Simulation summary

Within GGA-PBE, an Au_Ir center in A15 IrCr3 (12.5% Au) (remark: doubtful) is found to have a lattice constant a of 4.655 Å, an average of the 12 shortest interatomic distances from the doping site of 2.655 Å and a ΔV/V (per-atom volumes) of 0.695 %.
Within GGA-PBE, Al5Cu3Rh2 (Cm) is found to have a lattice constant a of 12.32 Å, a lattice constant b of 4.076 Å, a lattice parameter c of 6.819 Å, a mass density of 6.082 g/cc, a mean NN distance of 2.496 Å and a cell angle beta (conventional cell) of 122.1 °.
Within GGA-PBEsol, PdPtFe2 (Pmmm) is found to have a lattice constant a of 2.677 Å, a lattice constant b of 3.709 Å, a lattice parameter c of 5.364 Å, a mass density of 12.88 g/cc, a mean NN distance of 2.649 Å and a separation of the closest pair of atoms of 2.646 Å.
BiSnSbTe4 (R3m) was studied in rev-vdW-DF2, where its lattice constant a equals 4.404 Å, its lattice parameter c equals 41.73 Å, its mass density equals 6.821 g/cc, its mean NN distance equals 3.102 Å and its avg. interlayer spacing equals 13.91 Å.
ordered Zr0.5Ti0.5Se2 (P2/m) was studied in PBE+D3(BJ), where its lattice constant a equals 5.924 Å, its lattice constant b equals 3.613 Å, its lattice parameter c equals 6.265 Å, its mass density equals 5.634 g/cc, its mean NN distance equals 2.586 Å and its cell angle beta (conventional cell) equals 90.09 °.
A N_O center (site 3 of 10) in Sn15Os3O14 (Cm) (1 in 14) was studied in r²SCAN, where its lattice constant a equals 12.51 Å, its lattice constant b equals 7.147 Å, its lattice parameter c equals 12.97 Å, its average of the 3 shortest interatomic distances from the doping site equals 2.032 Å and its ΔV/V (per-atom volumes) equals 0.226 %.
Within GGA-PBE, Si3GeSn2 (P3m1) is found to have a lattice constant a of 4.175 Å and a lattice parameter c of 10.29 Å.
O substituting for C (site 1 of 2) in Ti6AlSiC4 (P-6m2) (1 in 16) was studied in r²SCAN, where its lattice constant a equals 3.064 Å, its lattice parameter c equals 18.11 Å, its average of the 6 shortest interatomic distances from the doping site equals 2.152 Å and its ΔV/V (per-atom volumes) equals -0.488 %.
Within PBE+D3(BJ), In4Te2SeS (P3m1) (under -3% of biaxial strain in the (0001) plane) is found to have a lattice constant a of 4.024 Å and a lattice parameter c of 17.30 Å.
An As_S center (next to 3 Ta) in TaNbS2Se2 (P3m1) (1 in 8) was studied in PBE+D3(BJ), where its lattice constant a equals 3.393 Å, its lattice parameter c equals 12.07 Å, its average of the 3 shortest interatomic distances from the doping site equals 2.565 Å and its ΔV/V (per-atom volumes) equals -0.022 %.
A C_N center (next to 2 Ta and 4 V) in VNbTaN3 (Amm2) (16.7% C) was studied in r²SCAN, where its lattice constant a equals 2.811 Å, its lattice constant b equals 2.905 Å, its lattice parameter c equals 15.02 Å, its average of the 6 shortest interatomic distances from the doping site equals 2.167 Å and its ΔV/V (per-atom volumes) equals 0.798 %.
Within GGA-PBEsol, ordered Na0.5K0.5H (P4/mmm) is found to have a lattice constant a of 3.712 Å, a lattice parameter c of 5.239 Å, a mass density of 1.475 g/cc, a mean NN distance of 2.620 Å and an average bond length from H to its 6 closest atoms of 2.623 Å.
Bi3Se4 (R-3m) was studied in r²SCAN+D3(BJ), where its lattice constant a equals 4.318 Å and its lattice parameter c equals 37.85 Å. In experiments on it, a = 4.22, c = 40.4 Å (diffraction).
PtRb2I6 (Fm-3m) was studied in GGA-PBEsol, where its lattice constant a equals 11.14 Å, its mass density equals 5.411 g/cc, its mean NN distance equals 2.953 Å and its average bond length from Rb to its 12 closest atoms equals 3.942 Å. Measurements on PtRb2I6 (Fm-3m) find a = 11.217 Å (diffraction).
Within GGA-PBEsol, a Pb_In center (site 5 of 7) in ordered In0.875Ga0.125N (P3m1) (4.76% Pb) is found to have a lattice constant a of 3.505 Å, a lattice parameter c of 22.78 Å, an average of the 4 shortest interatomic distances from the doping site of 2.216 Å and a ΔV/V (per-atom volumes) of 0.878 %.
Within GGA-PBE, L12 FeNi3 (Pm-3m) is found to have a lattice constant a of 3.541 Å, a mass density of 8.671 g/cc, a mean NN distance of 2.504 Å and a separation of the closest pair of atoms of 2.504 Å. In experiments on it, a = 3.555 Å (L1_2).
Within r²SCAN, a Ti_Sc center in hexagonal Laves phase Os2Sc (1 in 12) is found to have a lattice constant a of 5.163 Å, a lattice parameter c of 8.545 Å, an average of the 16 shortest interatomic distances from the doping site of 3.053 Å and a ΔV/V (per-atom volumes) of -0.457 %.
Within GGA-PBEsol, In3GaN4 (Pm) is found to have a lattice constant a of 8.169 Å, a lattice constant b of 3.436 Å, a lattice parameter c of 8.212 Å, a mass density of 6.790 g/cc, a mean NN distance of 2.061 Å and a cell angle beta (conventional cell) of 93.99 °.
As substituting for Se (next to 3 Ge) in SnGeSe2 (Pmn21) (1 in 16) was studied in rVV10, where its lattice constant a equals 4.075 Å, its lattice constant b equals 11.58 Å, its lattice parameter c equals 4.535 Å, its average of the 3 shortest interatomic distances from the doping site equals 2.617 Å and its ΔV/V (per-atom volumes) equals -0.779 %.
Within LDA, F substituting for O (next to 1 Al and 2 Nb) in AlNbO4 (Cmmm) (1 in 16) is found to have a lattice constant a of 6.324 Å, a lattice constant b of 6.540 Å, a lattice parameter c of 2.945 Å, an average of the 3 shortest interatomic distances from the doping site of 2.119 Å and a ΔV/V (per-atom volumes) of 0.636 %.
tetragonal WSi2 (I4/mmm) was studied in GGA-PBE, where its lattice constant a equals 3.229 Å, its lattice parameter c equals 7.868 Å, its mass density equals 9.720 g/cc, its mean NN distance equals 2.612 Å and its separation of the closest pair of atoms equals 2.604 Å. Measurements on it find a = 3.212, c = 7.88 Å (tetragonal) and a density of 9.88 g/cm³ (tetragonal MoSi2 type).
Within r²SCAN, ordered Sc0.5In0.5N (R-3m) is found to have a lattice constant a of 3.258 Å and a lattice parameter c of 15.66 Å.
Within GGA-PBEsol, Mn2BaAs2 (I4/mmm) is found to have a lattice constant a of 4.004 Å and a lattice parameter c of 13.02 Å. In experiments on it, a = 4.154, c = 13.415 Å (tetragonal ThCr2Si2-type, 10 K, neutron powder diffraction).
Within GGA-PBEsol, Al2NP (R3m) is found to have a lattice constant a of 3.452 Å and a lattice parameter c of 17.41 Å.